Calculations on Pd<sub>5</sub>Mn in Amm2 (-0.75% uniaxial deformation along [100]) with r2SCAN meta-GGA yield a volume of 14.9 Å³/atom. With r2SCAN meta-GGA, we obtain for Mo<sub>6</sub>Ta<sub>5</sub>Nb in Immm (under an applied pressure of 9 GPa) a volume of 16.1 Å³/atom. With DFT (PBEsol), we obtain for Sn<sub>2</sub>Au<sub>2</sub>CaSr in P-3m1 a volume of 24.7 Å³/atom. With r2SCAN meta-GGA, we obtain for Zn<sub>4</sub>PbSSe<sub>4</sub> in I-4m2 a volume of 24.7 Å³/atom. Calculations on La<sub>4</sub>SbAs<sub>2</sub>Te in P2/m with r2SCAN+SOC yield a volume of 32.1 Å³/atom. With PET-OMAD-S (machine-learned potential), we obtain for Cu6Sn2BiSb in P-6m2 a volume of 17.9 Å³/atom. With PET-OMAD-S (machine-learned potential), we obtain for In4SbSe3 in I4/mmm (-0.5% biaxial strain in the (001) plane) a volume of 24.9 Å³/atom. Calculations on CdHg3Te4 in I-42m (+2% biaxial strain in the (100) plane) with r2SCAN+rVV10 yield a volume of 35.0 Å³/atom. Calculations on Ir<sub>4</sub>Sb<sub>4</sub>TeS<sub>3</sub> in R3 with MS-B86bl yield a volume of 19.4 Å³/atom. Calculations on ZnPo in Fm-3m with PET-MAD-S 1.6 (machine-learned potential) yield a volume of 25.6 Å³/atom. Experiment gives ZnPo (F-43m) a volume of 31.39 Å³/atom (diffraction). With rVV10, we obtain for SbSe<sub>2</sub> in C2/m (biaxial ε<sub>∥</sub> = -2%, (001) plane) a volume of 28.1 Å³/atom. Calculations on Ti<sub>4</sub>C<sub>3</sub>O in R-3m with BEEF-vdW yield a volume of 10.2 Å³/atom. With DFT (PBEsol), we obtain for B<sub>5</sub>PAs<sub>3</sub>Sb in R3m (biaxial ε<sub>∥</sub> = +2%, (10-10) plane) a volume of 14.5 Å³/atom. Calculations on Sn<sub>3</sub>CdS<sub>4</sub> in R-3m with r2SCAN meta-GGA yield a volume of 23.5 Å³/atom. Calculations on ordered AlP<sub>0.25</sub>As<sub>0.75</sub> in Amm2 with r2SCAN+D4 yield a volume of 22.0 Å³/atom. With HISS, we obtain for MoB in I4<sub>1</sub>/amd a volume of 10.0 Å³/atom. Measurements on it find a volume of 10.23 Å³/atom (diffraction). With r2SCAN meta-GGA, we obtain for ordered YAs<sub>0.75</sub>P<sub>0.25</sub> in Pm-3m a volume of 24.2 Å³/atom. With DFT (PBEsol), we obtain for Al<sub>3</sub>In<sub>2</sub>As<sub>3</sub>Sb<sub>2</sub> in Imm2 (biaxial ε<sub>∥</sub> = +1.5%, (001) plane) a volume of 27.7 Å³/atom. Calculations on NbHfSrNaO<sub>6</sub> in F-43m with HSE06 hybrid DFT yield a volume of 13.0 Å³/atom. With r2SCAN meta-GGA, we obtain for GaCa<sub>2</sub>BaO<sub>4</sub>F in I4/mcm a volume of 13.7 Å³/atom. Calculations on Ga<sub>5</sub>CoU in P4/mmm (+1% uniaxial deformation along [001]) with r2SCAN+SOC yield a volume of 16.8 Å³/atom. Measurements on unstrained Ga5CoU (P4/mmm) find a volume of 17.24 Å³/atom (diffraction). Calculations on Sr2Au3AlSi4 in P-4m2 with SevenNet-l3i5 (machine-learned potential) yield a volume of 20.3 Å³/atom. With HSE06 hybrid DFT, we obtain for In<sub>9</sub>AgNi<sub>5</sub> in P31m (biaxial ε<sub>∥</sub> = +2%, (0001) plane) a volume of 18.8 Å³/atom. Calculations on half-Heusler CoVGe with r2SCAN meta-GGA yield a volume of 13.6 Å³/atom. Calculations on SnAg<sub>5</sub>Ca<sub>5</sub>Li in Imm2 with r2SCAN meta-GGA yield a volume of 24.1 Å³/atom. With SevenNet-l3i5 (machine-learned potential), we obtain for Ga<sub>2</sub>InPdLa in Imm2 (biaxial ε<sub>∥</sub> = +3%, (100) plane) a volume of 22.4 Å³/atom. With AM05, we obtain for PtAlMn<sub>2</sub> in P4/mmm (remark: not the ground state) a volume of 13.1 Å³/atom. With optB88-vdW, we obtain for C<sub>2</sub>HBr<sub>5</sub> in Pnma (under an applied pressure of 1.5 GPa) a volume of 23.0 Å³/atom. With DFT (PBEsol), we obtain for Ni<sub>3</sub>Co<sub>3</sub>Fe in P6<sub>3</sub>/m (biaxial ε<sub>∥</sub> = -1.2%, (0001) plane) a volume of 10.3 Å³/atom. With SevenNet-l3i5 (machine-learned potential), we obtain for Al<sub>5</sub>NAs<sub>2</sub>Sb<sub>2</sub> in Cm (under an applied pressure of 2 GPa) a volume of 22.7 Å³/atom. With r2SCAN+SOC, we obtain for Ir<sub>6</sub>AgPt in P4/mmm a volume of 14.7 Å³/atom. Calculations on Fe<sub>10</sub>Si in C2/m (ferromagnetic (010) sheets with alternating magnetization) with DFT (PBEsol) (remark: doubtful: the cells may differ in a second way, such as a distortion that only some of them made, so their differences needn't come from the stated change) yield a volume of 10.2 Å³/atom.